DFT results

Calculations on HfS2 [P63mc] with PBE+D3(BJ) yield a GH of 24.39 GPa, a Young's modulus E in the Hill approximation of 60.77 GPa, a C11 of 144.2 GPa, a C12 of 28.33 GPa and a C13 of 9.85 GPa.

With MACE-MPA-0 (machine-learned potential), we obtain for AuIn3 [Immm] a frequency of the lowest Γ-point optical mode (negative values denote imaginary frequencies) of 23.74 cm^-1.

Calculations on Ag2Se [Fm-3m] (biaxial ε∥ = -1.2%, (001) plane) with PET-OMAD-S (machine-learned potential) (remark: without LO-TO splitting) yield a maximum zone-center phonon frequency (no LO-TO splitting) of 93 cm^-1.

Calculations on Mg3Sb2 [Pn-3m] with r²SCAN yield a volume of 29.0 A^3/atom. As measured, Mg3Sb2 (P-3m1) has a volume of 26.18 Å³/atom (diffraction).

With GGA-PBEsol, we obtain for Mn4GaAlB4 [Cmmm] (biaxial ε∥ = +1%, (010) plane) a N(E) within ~0.2 eV of EF of 0.592 states/eV per atom, a near-EF spin polarization of 36.69 %, a largest single-site spin moment (m_max) of 0.390 μ_B, an energy relative to the unstrained structure of 2.004 meV atom⁻¹ and a direction-averaged in-plane stress σip (positive for tension) of 3.993 GPa.

Calculations on SiGe [P3m1] (biaxial ε∥ = +0.75%, (0001) plane) with Tersoff (force field) yield a frequency of the lowest Γ-point optical mode (negative values denote imaginary frequencies) of 99.33 cm^-1.

With revPBE, we obtain for a 2D sheet of Ce2TeI2 (lattice parameters set to La2TeI2 values) a N(E) within ~0.2 eV of EF of 2.509 states/eV per atom, a near-EF spin polarization of 82.32 % and a largest single-site spin moment (m_max) of 1.028 μ_B.

Calculations on YGa3N4 [Pm-3m] (lattice parameters set to ScGa3N4 values) with GGA-PBE yield a GH of 135.3 GPa, a Young's modulus E in the Hill approximation of 345.7 GPa, a C11 of 408.8 GPa, a C12 of 183.3 GPa, a C44 of 152.9 GPa and a polycrystalline transverse sound velocity of 4.365 km/s.

With r²SCAN, we obtain for Ti3Mo3C2N4 [P-3m1] a N(E) within ~0.4 eV of EF of 0.429 states/eV per atom.

Calculations on In2PAs [P-4m2] (biaxial ε∥ = -1%, (100) plane) with B3PW91 yield a calculated smallest direct gap of 1.280 eV.

With HSE06, we obtain for ScInO3 [R32] a calculated E_gap of 4.50 eV.

With r²SCAN, we obtain for Mn2Co3O8 [Cmce] a largest single-site spin moment (m_max) of 4.040 μ_B.